Computed values

1. GeSi2O6 (C2), N substituting for O (site 2 of 3), 16.7% N: PBEsol lattice constant a 8.844 Å, lattice constant b 4.878 Å, lattice constant c 5.502 Å, mean distance from the doped site to its 2 nearest neighbours 1.767 Å, change in volume per atom 1.073 %
2. MgTiCu2 (P4/mmm), Ta substituting for Ti, 12.5% Ta: PBE lattice constant a 3.100 Å, lattice constant c 6.360 Å, mean distance from the doped site to its 8 nearest neighbours 2.657 Å, change in volume per atom 0.124 %
3. NbTi3Si4 (Pmmm): PBE lattice constant a 3.587 Å, lattice constant b 4.410 Å, lattice constant c 7.580 Å
4. SrSi2 (P-3m1, #164), As_Si center, 1 out of 18: PBEsol lattice constant a 3.978 Å, lattice constant c 5.008 Å, mean distance from the doped site to its 3 nearest neighbours 2.504 Å, change in volume per atom 0.545 %
5. PdZnAl6 (Pmmm, #47), Au_Pd center, 25% Au-doped: PBEsol lattice constant a 2.854 Å, lattice constant b 5.667 Å, lattice constant c 7.684 Å, mean distance from the doped site to its 12 nearest neighbours 2.774 Å, change in volume per atom 0.795 %
6. FeSeS (Pmn21): PBEsol lattice constant a 3.447 Å, lattice constant b 4.557 Å, lattice constant c 5.518 Å, density 6.393 g/cm³, mean distance to the nearest neighbour 2.246 Å, shortest distance between two atoms 2.214 Å
7. Ti2Rh (I4/mcm, #140): r²SCAN lattice constant a 6.038 Å, lattice constant c 5.440 Å
8. B20 RuSi, Re_Ru center, 12.5% Re-doped: PBE lattice constant a 4.744 Å, mean distance from the doped site to its 13 nearest neighbours 2.723 Å, change in volume per atom 0.684 %
9. InGa2As3 (P3m1, #156): PBE lattice constant a 4.174 Å, lattice constant c 10.25 Å
10. NbWS4 (P-6m2, #187), Cl_S center (next to 3 Nb), 25% Cl-doped: PBE+D3(BJ) lattice constant a 3.195 Å, lattice constant c 12.27 Å, mean distance from the doped site to its 3 nearest neighbours 2.506 Å, change in volume per atom 0.511 %
11. Na2Cu2TeO6 (C2/m): r²SCAN lattice constant a 5.777 Å, lattice constant b 8.648 Å, lattice constant c 5.939 Å; vs observed: a = 5.702, b = 8.657, c = 5.939 Å (295 K, neutron powder diffraction, on the paper's own axes)
12. TaWMo2 (Fm-3m, #225), Mn_Mo center, 1 out of 16: PBE lattice constant a 6.382 Å, mean distance from the doped site to its 8 nearest neighbours 2.737 Å, change in volume per atom -0.857 %
13. SnSi3C4 (P-43m): PBEsol lattice constant a 4.527 Å
14. LiMnO2 (P2/c, #13), Co_Mn center, 1 out of 8: PBEsol lattice constant a 2.777 Å, lattice constant b 5.692 Å, lattice constant c 5.235 Å, mean distance from the doped site to its 4 nearest neighbours 1.912 Å, change in volume per atom -2.200 %
15. Ba2ZrTiO6 (P4/mmm, #123): r²SCAN lattice constant a 5.784 Å, lattice constant c 4.127 Å, density 6.130 g/cm³, mean distance to the nearest neighbour 2.187 Å, mean distance from Ba to its 12 nearest neighbours 2.901 Å
16. ordered MnP0.5As0.5 (Pmc2_1, #26): PBEsol lattice constant a 3.244 Å, lattice constant b 5.901 Å, lattice constant c 5.272 Å, density 7.100 g/cm³, mean distance to the nearest neighbour 2.280 Å, shortest distance between two atoms 2.236 Å
17. CoPt2Ni (Pmmm, #47): PBE lattice constant a 2.703 Å, lattice constant b 3.676 Å, lattice constant c 5.410 Å, density 15.69 g/cm³, mean distance to the nearest neighbour 2.651 Å, shortest distance between two atoms 2.651 Å
18. AgAl (P-6m2, #187): PBEsol lattice constant a 2.940 Å, lattice constant c 4.336 Å, density 6.901 g/cm³, mean distance to the nearest neighbour 2.753 Å, shortest distance between two atoms 2.753 Å
19. Pd3Li (Pm-3m, #221), Pb_Li center, 1 out of 8: PBE lattice constant a 3.920 Å, mean distance from the doped site to its 12 nearest neighbours 2.838 Å, change in volume per atom 2.662 %
20. GaAl3N2As2 (R3m, #160): PBEsol lattice constant a 3.497 Å, lattice constant c 36.09 Å
21. Pb3S2Se (I4/mmm, #139): PBE lattice constant a 4.301 Å, lattice constant c 18.23 Å
22. In3NPAs (P3m1, #156): PBEsol lattice constant a 3.977 Å, lattice constant c 9.944 Å
23. TaPO5 (P4/nmm): PBEsol lattice constant a 6.490 Å, lattice constant c 3.977 Å, density 5.787 g/cm³, mean distance to the nearest neighbour 1.626 Å, shortest distance between two atoms 1.543 Å
24. TaWCN (Pmm2, #25): PBE lattice constant a 2.871 Å, lattice constant b 2.955 Å, lattice constant c 5.099 Å